formula; symmetry; system; functional; theoretical E_gap [eV]; experiment
Ta4ReTe10; Cm, no. 8; -2% (001) biaxial strain; rVV10; 0.00; -
La2O2Cl5; Cmmm; -; DFT-r2SCAN; 0.00; -
Rb3KIn4Bi4H4; R3m, no. 160; -; DFT-HSE06; 0.43; -
hexagonal perovskite cesium magnesium chloride; -; -; DFT-PBEsol; 5.21; band gap 8.5 eV
Sn2PtS6; -; free-standing 2D crystal; DFT-HSE06; 2.43; -
NiCo3Ge3Si; R3, no. 146; -1.6% (10-10) biaxial strain; DFT-HSE06; 0.00; -
tetragonal TiRh; -; -2% (001) biaxial strain; AM05; 0.00; unstrained TiRh (phase not stated): band gap 0 eV (a metal, no gap)
Zn3HfRh8; P3m1; -; DFT-HSE06; 0.00; -